Benchmark for Rb2Ga2O(BO3)2 (P21/c)

### Volume
| source | value | notes |
|---|---|---|
| DFT-r2SCAN | 15.22 Å³/atom | calculated |
| expt. | 15.22 Å³/atom | 297 K, diffraction |